Crystal	Space group	Case	Method	Remark	Result	experiment
MgAg3	Imm2	-	PBE	-	DOS within ~0.4 eV of EF 0.299 states/eV per atom; polarization-averaged intraband plasma energy 7.646 eV; orientationally averaged ρλ figure of merit 10.13 10⁻¹⁶ Ω m²; enthalpy of mixing ΔH_mix with respect to pure P63/mmc magnesium and P63/mmc silver -129.0 meV per atom	-
indium(II) telluride	P63/mmc	free-standing 2D crystal, 1L	HSE06@PBE	-	E_vac − E_CBM 3.6 eV	-
NaLiTa2O6	R3	neutral Ta vacancy (site 1 of 2), 40-atom cell, μi = μi(pure element)	MACE-MPA-0 (machine-learned potential)	-	formation energy E_f 17.2 eV	-
zincblende mercury(II) telluride	-	-	Stillinger-Weber (force field)	-	cell volume per atom 34 Å³/atom	volume 33.70 Å³/atom (diffraction)
GaAl5As6	Pmm2	neutral As antisite on the Al site (site 3 of 3), 24-atom cell, μi = μi(pure element)	PBE	doubtful: it includes the strain energy of another functional's geometry	formation energy E_f 2.3 eV	-
HfMoC(11-20) slab	P3m1	thickness t = 4.7 Å	PBE	-	DOS within ~0.2 eV of EF 0.610 states/eV per atom	-
Hf2ZrTiO8	I-42m	La dopant on a Zr site, on 1 of 4 sublattice sites	PBE	-	unit-cell edge length a 5.085 Å; unit-cell edge length c 10.72 Å; mean dopant–neighbour distance over the 8 closest atoms 2.437 Å; ΔV_atom/V_atom 3.055 %	-
MgGa2SnN4	Pm	-	PBEsol	-	arithmetic mean of the Voigt and Reuss shear moduli 76.89 GPa; aggregate Young's modulus Y (VRH) 197.4 GPa	-
chalcopyrite AgGaS2	I-42d	-	r2SCAN	-	calculated Eg^dir 1.507 eV	band gap 2.56 eV
AgGa2	P4/mmm	neutral Ga vacancy, 24-atom cell	PBE	-	DOS within ~0.4 eV of EF 0.357 states/eV per atom	-
SnGeO4	Cmmm	(010) surface, 6.6 Å film	RPBE	-	E_vac − E_CBM 6.1 eV	-
InMnPCl	R3m	free-standing 2D crystal, 2L	rev-vdW-DF2	-	net magnetic moment μ 0.7 Bohr magnetons per atom	-
perovskite lanthanum scandium oxide(0 0 1) slab	-	thickness t = 11.3 Å	PBEsol	-	surface energy per unit area 1.2 J m⁻²	-
CsPbCl2Br	P4/mmm	-	PBEsol	-	unit-cell edge length a 5.614 Å; unit-cell edge length c 5.891 Å; mass per unit volume 4.390 g/cm^3; average nearest-neighbor distance ⟨dNN⟩ 3.067 Å; mean nearest-neighbour (NN) distance of chlorine for a coordination number of 2 2.807 Å	-
MgCdI4	C2/m	sheet, 2 layers	PBE+D3(BJ)	-	ionization energy 6.2 eV	-
SnMgO2	P21/m	-	PBEsol	-	E_f -1.9 eV/atom	-